compound & space group & system & method & volume [Å³/atom] & measured \\
\hline
CuMg₂₆O₂₇ & #139 & - & HSE06 & 9 & - \\
beta-MoB₂ & #166 & - & r²SCAN+rVV10 & 9 & MoB2 (P6/mmm): volume = 8.14 Å³/atom (diffraction) \\
Na7Lu8AuS16 & C2 & - & HSE06 & 22 & - \\
Sr₂AgO₂Br & #166 & - & r²SCAN+rVV10 & 23 & - \\
Ga15BN16 & P3m1 & - & r²SCANh & 11 & - \\
SrGaGeH & P3m1 & - & r²SCAN+rVV10 & 19 & - \\
Ba2AgO2Cl & R-3m & - & r²SCAN+rVV10 & 26 & - \\
Zn₁₆SeS₁₅ & #217 & - & r2SCAN & 20 & - \\
CaIr₂Ge₂ & #139 & - & r²SCAN+rVV10 & 18 & - \\
YGa₁₅N₁₆ & #156 & no spin & r²SCANh & 12 & - \\